First-principles data

Q: What does DFT (r2SCAN) give for tritin tetranitride in #220?
A: The Poisson's ratio (Hill) is 0.276 and the empirically estimated Vickers hardness is 7.330 GPa.
In the lab, Sn3N4 (Fd-3m) shows a Vickers hardness of 11 GPa (load 1 N).

Task: estimate the DFT (PBE) result for SrMnO3 in Pm-3m (remark: not the ground state).
Answer: Poisson's ratio (Hill) 0.243, speed of sound (longitudinal, polycrystalline) 7.309 km s⁻¹, v_t (polycrystal) 4.257 km s⁻¹ and Θ_D (elastic) 625.8 K